Calculated properties

CO2 (P42/mnm), at 1.5 GPa
functional: HSE06+D3
mean atomic volume: 13 Å^3/atom
measured: CO2 (Pa-3) at ambient pressure: volume 14.82 Å³/atom (150 K, diffraction)

TiS2 (No. 166), at 3 GPa
functional: r²SCAN+D3(BJ)
mean atomic volume: 19 Å^3/atom
measured: TiS2 (C2/m) at ambient pressure: volume 39.12 Å³/atom (diffraction)

K2CdGeTe4 (I-42m)
functional: PBEsol
mean atomic volume: 32 Å^3/atom

RePd2Co (No. 139)
functional: LDA
mean atomic volume: 13 Å^3/atom

PbSb2O6 (P-31m), at 2.5 GPa
functional: PBEsol
mean atomic volume: 14 Å^3/atom
measured: PbSb2O6 (P-31m) at ambient pressure: volume 14.49 Å³/atom (diffraction)

NbMoRuIr5 (No. 25)
functional: PBEsol
mean atomic volume: 14 Å^3/atom

r-BN (R3m), at 6 GPa
functional: r²SCAN+rVV10
mean atomic volume: 8 Å^3/atom
measured: BN (F-43m) at ambient pressure: volume 5.91 Å³/atom (diffraction)

Pb4CdS4Te (I4/m), -0.5% uniaxial strain along [100]
functional: r2SCAN
mean atomic volume: 27 Å^3/atom

CoIn2 (No. 70), at 7.5 GPa
functional: r2SCAN
mean atomic volume: 17 Å^3/atom
measured: CoIn2 (Fddd) at ambient pressure: volume 18.46 Å³/atom (diffraction)

GeO2 (No. 87)
functional: rigid-ion Morse (force field)
mean atomic volume: 12 Å^3/atom
measured: GeO2 (P42/mnm): volume 9.21 Å³/atom (diffraction)

TiBi (No. 194), initialized in the NiAs-type phase
functional: OFR2
mean atomic volume: 23 Å^3/atom

C16H4Br4N4 (No. 2)
functional: PET-OMAD-S+D3(BJ) (machine-learned potential)
remark: doubtful: it relaxed to a cell whose proportions differ from the given one's by over 8%
mean atomic volume: 13 Å^3/atom

ZrTi3Se12 (Cm), +0.5% uniaxial strain along [100]
functional: r²SCAN+D3(BJ)
mean atomic volume: 22 Å^3/atom

CuCo4Ni3 (C2/m)
functional: PBEsol
mean atomic volume: 10 Å^3/atom

LaAgIn5 (P4/mmm), -0.75% biaxial strain in the (001) plane
functional: PBEsol
mean atomic volume: 25 Å^3/atom

RbGeCl3 (No. 63)
functional: r2SCAN
mean atomic volume: 28 Å^3/atom
measured: RbGeCl3 (P21/m): volume 30.86 Å³/atom (diffraction)

Zn4InPbSi2As8 (Amm2), -1% uniaxial strain along [010]
functional: PBEsol
mean atomic volume: 23 Å^3/atom

BaSrAl4S8 (No. 21), +2% (100) biaxial strain
functional: HSE06
mean atomic volume: 26 Å^3/atom

Ir3Si2 (No. 164), +2% (0001) biaxial strain
functional: LDA
mean atomic volume: 14 Å^3/atom

C8H4N2S2 (No. 14), at 4.5 GPa
functional: r²SCAN+D4
mean atomic volume: 10 Å^3/atom
measured: C8H4N2S2 (P21/c) at ambient pressure: volume 11.69 Å³/atom (153 K, diffraction)

cubic Mn3Ga (Fm-3m)
functional: LDA
mean atomic volume: 11 Å^3/atom

Mg4ZnS5 (No. 160), +1.5% uniaxial deformation along [11-20]
functional: SevenNet-l3i5 (machine-learned potential)
mean atomic volume: 23 Å^3/atom

Co3PdNi4 (No. 12), -2% (100) biaxial strain
functional: EAM (force field)
mean atomic volume: 11 Å^3/atom

SnSb2O6 (No. 15), -0.8% (001) biaxial strain
functional: SOGGA11
mean atomic volume: 13 Å^3/atom